Simulation summary

Within r2SCAN, tetragonal PbSeS [P4/nbm, tetragonal] (2 + 2 superlattice) is found to have a cell volume per atom of 26 Å^3/atom.
Within PET-OMat-S (machine-learned potential), monoclinic Ba3SrCa4Sn4 [Pm, monoclinic] is found to have a cell volume per atom of 38 Å^3/atom.
cubic Cr [Im-3m, cubic] was studied in MEAM (force field), where its cell volume per atom equals 12 Å^3/atom. In the lab, it shows a volume of 11.99 Å³/atom (diffraction).
Pt5In [Cmmm] was studied in PBEsol, where its cell volume per atom equals 16 Å^3/atom.